Calculated properties

Na₄Mg₂SeS₃ (Fmm2) by PBE0@PBE → calculated minimum direct energy gap 4.314 eV
Hf₂ZrSSe₅ (P3m1) by rev-vdW-DF2 → calculated minimum direct energy gap 0.896 eV
aluminum phosphate (I-4) by DFT-r2SCAN → calculated minimum direct energy gap 6.488 eV
GaAl₂B₃P₆ (P3m1) by HSEsol → calculated minimum direct energy gap 1.578 eV
SnPbSSe (R3m) by PBE0@PBE (remark: doubtful: the gap is so narrow that the bands may be crossed or inverted) → calculated minimum direct energy gap 0.040 eV
CsPbBrCl2 (P4/mmm), -3% biaxial strain in the (100) plane, other dimensions held by DFT-r2SCAN → calculated minimum direct energy gap 1.904 eV [observed: unstrained CsPbBrCl2 (alloy, Pnma): band gap 2.88 eV]
wurtzite ZnS (P63mc), started as wurtzite by DFT-HSE06 → calculated minimum direct energy gap 3.456 eV [observed: band gap 3.91 eV (2H, 2 K, gap at Gamma)]
GaAlPSb (Pmm2) by SCAN → calculated minimum direct energy gap 0.601 eV
AgCuO (Cmcm), (100)-plane biaxial strain: +3% by PBE+D3(BJ) → calculated minimum direct energy gap 1.083 eV
ordered AlP₀.₅As₀.₅ (R3m), at p = 2 GPa by GW (G₀W₀@PBE) → calculated minimum direct energy gap 2.956 eV
rock-salt sodium fluoride by GLLB-SC → calculated minimum direct energy gap 12.49 eV [observed: band gap 11.6 eV (NaCl structure)]
Ce₂BaSnO₆ (R3) by r2SCANh → calculated minimum direct energy gap 2.490 eV
half-Heusler yttrium platinum antimonide by GW (G₀W₀@PBE) → calculated minimum direct energy gap 0.656 eV [observed: band gap 0.16 eV (high-temperature resistivity)]
cesium lead chloride (R3m) by AM05 → calculated minimum direct energy gap 1.908 eV
magnesium oxide (Fm-3m), ε_[111] = -1.6%, uniaxial by DFT-r2SCAN → calculated minimum direct energy gap 5.758 eV [observed: unstrained MgO (Fm-3m): band gap 7.7 eV (approximate)]
GeTiO₃ (Pm-3m) by GW (G₀W₀@PBE) (remark: doubtful: the step to a band edge, which was taken from another method's bands, may not hold here) → calculated minimum direct energy gap 3.233 eV
SiGeO4 (P1), at 4 GPa by DFT-PBEsol → calculated minimum direct energy gap 4.009 eV
GeTiO₄ (I4₁md) by PBEsol+U → calculated minimum direct energy gap 1.560 eV
Mo2S2SeTe (P3m1), +1% uniaxial strain along [0001] by PBE0@PBE → calculated minimum direct energy gap 1.777 eV
Ba₂PbSnO₆ (Fm-3m), in the Ba₂TiSnO₆ lattice by WC → calculated minimum direct energy gap 0.210 eV
lanthanum aluminate (I4/mcm), [110]–[001] shear strain: +4.5% by DFT-PBE → calculated minimum direct energy gap 3.646 eV [observed: unstrained LaAlO3 (perovskite, R-3c): band gap 5.6 eV]
Al2TaNbO8 (Pnc2) by HSE06@PBE → calculated minimum direct energy gap 5.031 eV
Tl₂Ag₂SnS₄ (Ibam) by DFT-PBE → calculated minimum direct energy gap 1.485 eV
alpha-quartz silica, (0001)-plane biaxial strain: -1.5% by HSEsol → calculated minimum direct energy gap 7.934 eV [observed: unstrained SiO2 (P42/mnm): optical gap 8.75 eV (single crystal, 290 K, optical absorption threshold)]